Simulation summary

Compound & Symmetry & System & Functional & Remark & Result & observed \\
\hline
MgRh4CoGa2 & P4/mmm & [001]–[110] shear strain: +1.2% & HISS & - & density of states N(E) averaged over approximately EF ± 0.2 eV 0.242 states/eV per atom; spin polarization near the Fermi level -0.85 %; largest local spin magnetic moment μ_spin 2.530 Bohr magnetons & - \\
Nb11W & Immm & -0.75% [010] uniaxial strain & HSE06 & - & density of states N(E) averaged over approximately EF ± 0.4 eV 1.096 states/eV per atom & - \\
Ac2O3 & P-3m1 & -1% (0001) biaxial strain & HSE06+BSE & - & refractive index n at 589 nm with electron-hole interaction 2.183 & - \\
Mg2CuInSe4 & P1 & P1 site ordering, fraction of unlike pairs = 50% & HSE06 & - & theoretical E_gap 1.09 eV & - \\
ordered Sn0.5Ge1.5C5 & R3m & - & PET-MAD-S 1.6 (machine-learned potential) & without LO-TO splitting & ω_max(Γ) 1260 cm-1 & - \\
Mg4CdHgS6 & P1 & - & GW (G0W0@r2SCAN) & - & theoretical minimum direct energy gap 3.622 eV & - \\
Ba3GeBr2 & Immm & - & PET-OMat-S (machine-learned potential) & - & mean atomic volume 40.7 Å³/atom & - \\
TiNiGe & P-62m & at 20 GPa & TPSS & - & theoretical E_gap 0.00 eV & - \\
Ti6ZnGa & Pm-3 & - & PET-OMat-S (machine-learned potential) & - & E_f -0.22 eV atom⁻¹ & - \\
CrNi2Rh & P4/mmm & - & PET-OMat-S (machine-learned potential) & without LO-TO splitting & ω_max(Γ) 254 cm-1 & - \\
CoAgSn6 & R-3 & - & PBEsol & - & softest optical mode frequency at q = 0 (negative if unstable) 31.65 cm-1 & - \\
UNTe & P4/nmm & - & rVV10 & - & density of states N(E) averaged over approximately EF ± 0.2 eV 1.362 states/eV per atom; spin polarization near the Fermi level 97.16 %; largest local spin magnetic moment μ_spin 1.201 Bohr magnetons & - \\
Ba2InTe4 & P21/m & +1% (001) biaxial strain & PET-OMAD-S (machine-learned potential) & - & strain energy per atom 0.976 meV/atom; direction-averaged in-plane stress σip (positive for tension) 0.423 GPa & - \\
CsMnBr3 & Pm-3m & - & PBEsol & - & mean atomic volume 29.6 Å³/atom & CsMnBr3 (P63/mmc): volume 32.76 Å³/atom (diffraction) \\
Pb3S2Te & P-3m1 & P3m1 site ordering, fraction of unlike pairs = 33% & r2SCAN & - & mean atomic volume 29.2 Å³/atom & - \\
ilmenite-type ZnGeO3 & R-3 & - & HSE06 & - & conduction-band effective mass 0.27 mₑ & - \\